First-principles data

Crystal	Symmetry	System	observed	Method	Result
Ag3 Sb1	Pmmn, orthorhombic	+1.5% equibiaxial strain in (010)	Ag3 Sb1 (Pmmn): a = 4.85, b = 5.99, c = 5.24 Å (diffraction, on the paper's own axes); unstrained Ag3 Sb1 (dyscrasite): density 9.74 g/cm³ (given as specific gravity)	r2SCAN meta-GGA	lattice constant a 4.958 Å; lattice constant b 5.896 Å; lattice constant c 5.403 Å; density 9.366 g/cm³; mean distance to the nearest neighbour 2.936 Å; shortest distance from Ag to its first shell of neighbours 2.925 Å
rock-salt AgCl	Fm-3m, cubic	+0.8% [111] uniaxial strain	unstrained AgCl (chlorargyrite, Fm-3m): density 5.556 g/cm³ (printed as specific gravity); unstrained AgCl (chlorargyrite, rock salt, Fm-3m): a = 5.549 Å (299 K, X-ray diffraction)	r2SCAN meta-GGA	lattice constant a 5.547 Å; density 5.579 g/cm³; mean distance to the nearest neighbour 2.773 Å; shortest distance from Cl to its first shell of neighbours 2.773 Å; longest distance from Cl to its first shell of neighbours 2.773 Å; mean transverse strain -0.357 %
Cu1 Ge2 Mn1 Y1	I-4m2, tetragonal	-1.5% [110] uniaxial strain	-	r2SCAN meta-GGA	lattice constant a 4.030 Å; lattice constant c 10.67 Å; density 6.761 g/cm³; mean distance to the nearest neighbour 2.590 Å; shortest distance from Y to its first shell of neighbours 3.085 Å; longest distance from Y to its first shell of neighbours 3.343 Å
Ba2ZnAl7	P-4m2	-	-	r2SCAN meta-GGA	lattice constant a 4.535 Å; lattice constant c 11.36 Å; density 3.759 g/cm³; mean distance to the nearest neighbour 2.861 Å
Br1 O3 Tl1	R3m, rhombohedral	-	a = 6.149, c = 8.049 Å (KBrO3 type)	r2SCAN meta-GGA	lattice constant a 6.137 Å; density 6.209 g/cm³; mean distance to the nearest neighbour 1.921 Å; mean distance from Br to its 3 nearest neighbours 1.667 Å
Mo1 O6 Ra2 Y1	Fm-3m, cubic	-	-	DFT (PBEsol)	lattice constant a 8.415 Å; density 8.170 g/cm³; mean distance to the nearest neighbour 2.197 Å
Sn5GeSi4C2	Cm	-2% biaxial strain in the (001) plane	-	r2SCAN meta-GGA	lattice constant a 6.734 Å; lattice constant b 11.53 Å; lattice constant c 6.912 Å; density 5.261 g/cm³; mean distance to the nearest neighbour 2.154 Å; shortest distance from Ge to its first shell of neighbours 2.107 Å
Cl2 O1 S1	P2<sub>1</sub>/m, monoclinic	at 1 GPa	-	r²SCAN+D3(BJ)	lattice constant a 4.147 Å; lattice constant b 10.04 Å; lattice constant c 4.274 Å; density 2.229 g/cm³; mean distance to the nearest neighbour 1.773 Å; shortest distance from Cl to its first shell of neighbours 2.107 Å
K3 O4 V1	I-42m, tetragonal	+2% equibiaxial strain in (001)	unstrained K3 O4 V1 (I-42m): a = 5.93, c = 8.11 Å (diffraction)	r2SCAN meta-GGA	lattice constant a 5.707 Å; lattice constant c 9.945 Å; density 2.381 g/cm³; mean distance to the nearest neighbour 2.073 Å; shortest distance from O to its first shell of neighbours 1.721 Å; longest distance from O to its first shell of neighbours 1.721 Å
Ca1 Sn1 Te2	P4/mmm, tetragonal	-1.5% equibiaxial strain in (001)	-	r2SCAN meta-GGA	lattice constant a 4.451 Å; lattice constant c 6.404 Å; density 5.418 g/cm³; mean distance to the nearest neighbour 3.148 Å; shortest distance from Ca to its first shell of neighbours 3.148 Å; longest distance from Ca to its first shell of neighbours 3.202 Å
K1 Li2 Rb1 Te4 Zr1	P2, monoclinic	-	-	HSE06 hybrid DFT	lattice constant a 6.652 Å; lattice constant b 6.629 Å; lattice constant c 7.964 Å; density 3.797 g/cm³; mean distance to the nearest neighbour 2.994 Å; β of the conventional cell 112.9 °
ordered Ga<sub>0.5</sub>Al<sub>0.5</sub>As	P3m1, trigonal	-	-	r2SCAN meta-GGA	lattice constant a 4.000 Å; lattice constant c 6.589 Å; density 4.485 g/cm³; mean distance to the nearest neighbour 2.454 Å; shortest distance from Al to its first shell of neighbours 2.450 Å; longest distance from Al to its first shell of neighbours 2.469 Å
Pb4 S4 Se1 Sn1	R-3m, rhombohedral	-	-	r2SCAN meta-GGA	lattice constant a 4.231 Å; lattice constant c 51.82 Å; density 7.162 g/cm³; mean distance to the nearest neighbour 2.978 Å; shortest distance from Se to its first shell of neighbours 3.063 Å; longest distance from Se to its first shell of neighbours 3.063 Å
CaMnS2O8	C2/m	-	-	HSE06 hybrid DFT	lattice constant a 8.233 Å; lattice constant b 5.302 Å; lattice constant c 7.248 Å; density 3.015 g/cm³; mean distance to the nearest neighbour 1.594 Å; β of the conventional cell 91.58 °
In3 Zr1	Fmmm, orthorhombic	-	-	r2SCAN meta-GGA	lattice constant a 6.012 Å; lattice constant b 6.019 Å; lattice constant c 9.896 Å; density 8.082 g/cm³; mean distance to the nearest neighbour 3.006 Å; mean distance from Zr to its 12 nearest neighbours 3.178 Å
Rh1 Sb1 Se1	P2<sub>1</sub>3, cubic	-	a = 6.176 Å (pyrite type, 298 K, ordered), density 8.56 g/cm³ (pyrite type, 298 K, ordered, X-ray density)	HSE06 hybrid DFT	lattice constant a 6.180 Å; density 8.544 g/cm³; mean distance to the nearest neighbour 2.559 Å; mean distance from Sb to its 4 nearest neighbours 2.600 Å